monoclinic VBa2Se4 (P2_1/m)
functional: r²SCAN+rVV10
V/N: 30 Å³/atom

monoclinic MgLi4O3 (C2/c)
functional: HSEsol
V/N: 9 Å³/atom

tetragonal AuNbTi (P4/nmm)
functional: rev-vdW-DF2
V/N: 17 Å³/atom

rhombohedral Ti2ZrScN4 (R-3m)
functional: r²SCAN
V/N: 11 Å³/atom

cubic HgMg3S4 (P-43m)
functional: r²SCAN
V/N: 23 Å³/atom

BaCO3 (R-3c)
functional: r²SCAN+rVV10
V/N: 17 Å³/atom
expt.: BaCO3 (Pnma): volume = 15.19 Å³/atom (diffraction)

monoclinic RhMnTe4 (P2/c)
functional: r²SCAN
V/N: 26 Å³/atom

trigonal Mg10C9N18BrCl (P3m1)
functional: r²SCAN+rVV10
V/N: 12 Å³/atom

orthorhombic Al6As4S3 (Cmc2_1)
functional: r²SCAN+rVV10
V/N: 23 Å³/atom

NaCr4Rh(CO)20(C2HNF2)3(CN)F2 (P1)
functional: r²SCAN+rVV10
V/N: 13 Å³/atom

AlTi33N36 (P4mm)
functional: r²SCAN
V/N: 10 Å³/atom

monoclinic AuAgSe4 (P2_1/m)
functional: r²SCAN+rVV10
V/N: 23 Å³/atom

monoclinic Al3NbO12P2 (C2)
functional: r²SCAN
V/N: 14 Å³/atom

orthorhombic SnAl2S4 (Pccn)
functional: r²SCAN+rVV10
V/N: 23 Å³/atom

orthorhombic VCuK2Se4 (Fddd)
functional: r²SCAN+rVV10
V/N: 27 Å³/atom
expt.: volume = 27.39 Å³/atom (293 K, diffraction)

NiVTcO7 (P-3)
functional: r²SCAN+U+rVV10
V/N: 12 Å³/atom